Calculated properties

Compound; Symmetry; lab value; Functional; B_0 [GPa]
CaMgNi4O8; I-4; -; SevenNet-0 (machine-learned potential); 112
Al7Ga2InP10; Pm; -; MACE-MPA-0+D3(BJ) (machine-learned potential); 94
Ta4Nb2C2N; P1; -; MACE-MPA-0 (machine-learned potential); 272
Ge2O12SiSn3; P2; -; MACE-MPA-0 (machine-learned potential); 22
Bi2Sb2SeTe5; C2/m; -; PET-MAD-S 1.6+D3(BJ) (machine-learned potential); 30
InSb3Se3Te3; Pm; -; PET-OMat-S+D3(BJ) (machine-learned potential); 40
Al3As2In3P3Sb; Pm; -; PET-OMat-S (machine-learned potential); 58
calcium hafnium sulfide; R32; -; PET-MAD-S 1.6+D3(BJ) (machine-learned potential); 76
zinc-blende gallium nitride; -; GaN (P63mc): bulk modulus 200 GPa (recommended rounded value); PET-OMAD-S (machine-learned potential); 179
zinc-blende GaSb; F-43m; bulk modulus 57 GPa; rev-vdW-DF2; 44
CGe4Si5; I-4m2; -; PET-OMAD-S (machine-learned potential); 92
Cd3ZnTe3Se; Amm2; -; PET-OMAD-S+D3(BJ) (machine-learned potential); 50